Comparing methods with experiment: volume

### Ag2Pd14Te9 (I4/m)
| source | value | notes |
|---|---|---|
| DFT (PBEsol) | 18.8 Å³/atom | calculated |
| DFT (r2SCAN) | 19.53 Å³/atom | calculated |
| measured | 18.98 Å³/atom | diffraction |

### Na2Ca2Ta3O10 (I4/mmm)
| source | value | notes |
|---|---|---|
| DFT (r2SCAN) | 13.03 Å³/atom | calculated |
| r2SCAN+rVV10 | 12.92 Å³/atom | calculated |
| measured | 12.73 Å³/atom | diffraction |

### orthorhombic bixbyite Mn2O3
| source | value | notes |
|---|---|---|
| DFT (LDA) | 9.55 Å³/atom | calculated |
| DFT (r2SCAN) | 10.4 Å³/atom | calculated |
| PBE0 | 10.42 Å³/atom | calculated |
| measured | 10.43 Å³/atom | diffraction |

### R-MnO2
| source | value | notes |
|---|---|---|
| DFT (PBE) | 10.22 Å³/atom | calculated |
| DFT (PBEsol) | 9.778 Å³/atom | calculated |
| DFT (r2SCAN) | 9.87 Å³/atom | calculated |
| measured | 9.85 Å³/atom | diffraction |

### C12H20N6O2 (P-1)
| source | value | notes |
|---|---|---|
| r2SCAN+rVV10 | 8.09 Å³/atom | calculated |
| measured | 8.45 Å³/atom | 101 K, diffraction |

### Rb3Nb2Br9 (P63/mmc)
| source | value | notes |
|---|---|---|
| r2SCAN+rVV10 | 31.36 Å³/atom | calculated |
| measured | 31.99 Å³/atom | diffraction |

### CsMo3O9 (C2/m)
| source | value | notes |
|---|---|---|
| r2SCAN+rVV10 | 14.89 Å³/atom | calculated |
| r2SCAN+U | 15.58 Å³/atom | calculated |
| DFT (r2SCAN) | 15.52 Å³/atom | calculated |
| measured | 15.06 Å³/atom | diffraction |

### α-Sb2Te3
| source | value | notes |
|---|---|---|
| DFT (PBE) | 34.43 Å³/atom | calculated |
| PBE0 | 34.14 Å³/atom | calculated |
| DFT (PBEsol) | 31.5 Å³/atom | calculated |
| measured | 31.24 Å³/atom | diffraction |
| measured | 31.97 Å³/atom | 302 K, diffraction |

### NiSn (Pbam)
| source | value | notes |
|---|---|---|
| DFT (r2SCAN) | 16.35 Å³/atom | calculated |
| measured | 16.26 Å³/atom | diffraction |

### C7H5NO5 (P-1)
| source | value | notes |
|---|---|---|
| r2SCAN+rVV10 | 9.41 Å³/atom | calculated |
| r2SCAN+D3(BJ) | 9.581 Å³/atom | calculated |
| PET-OMat-S+D3(BJ) (machine-learned potential) | 9.812 Å³/atom | calculated |
| measured | 9.91 Å³/atom | 120 K, diffraction |
| measured | 9.91 Å³/atom | 120 K, diffraction |

### SrLaI4 (C2/c)
| source | value | notes |
|---|---|---|
| PET-OMat-S (machine-learned potential) | 40.38 Å³/atom | calculated |
| DFT (PBE) | 40.34 Å³/atom | calculated |
| r2SCAN+rVV10 | 38.81 Å³/atom | calculated |
| measured | 38.87 Å³/atom | diffraction |

### C5H5BrCuIN2 (P21/c)
| source | value | notes |
|---|---|---|
| r2SCAN+rVV10 | 12.73 Å³/atom | calculated |
| measured | 13.26 Å³/atom | 180 K, diffraction |